First-principles data

## orthorhombic Ca5GeBi2 (space group Pnma)
HSE06 results
theoretical band gap: 0.6 eV

## hexagonal Na6BeO4 (space group P63mc)
HSE06 results
theoretical band gap: 3.6 eV

## defect stannite ZnGa2Se4
HSE06 results
theoretical band gap: 2.1 eV
observed: band gap = 2.32 eV (defective stannite, single crystal, 298 K, optical absorption)

## orthorhombic CsZnScSe3 (space group Cmcm)
r2SCAN+rVV10 results
theoretical band gap: 2.0 eV

## Ag3HfF8 (space group Pm-3m)
HSE06 results
theoretical band gap: 0.0 eV

## triclinic C14H11ErN2O11 (space group P-1)
r2SCAN+rVV10 results
remark: 4f levels left out
theoretical band gap: 3.0 eV

## monoclinic Ba2TiVS6 (space group C2/m)
HSE06 results
theoretical band gap: 0.3 eV

## monoclinic Tl2CoCr2Se6 (space group C2/m)
HSE06 results
theoretical band gap: 0.0 eV

## orthorhombic Sr(ClO3)2 (space group Fdd2)
HSE06 results
theoretical band gap: 7.1 eV

## orthorhombic Mg14CrCu (space group Amm2)
r²SCAN results
theoretical band gap: 0.0 eV

## tetragonal Li8N2Se (space group I41md)
GW (G₀W₀@r2SCAN) results
theoretical band gap: 3.6 eV

## orthorhombic Li4SnSe4 (space group Pnma)
r²SCAN results
theoretical band gap: 2.1 eV

## Al2SbO6 (space group P42/mnm)
r²SCAN results
theoretical band gap: 0.0 eV

## orthorhombic ErPdP (space group Pnma)
HSE06 results
remark: 4f levels left out
theoretical band gap: 0.0 eV

## trigonal CsPa(AsO4)2 (space group P-3m1)
r²SCAN results
theoretical band gap: 3.1 eV

## tetragonal EuMnCoGe2 (space group I-4m2)
HSE06 results
theoretical band gap: 0.0 eV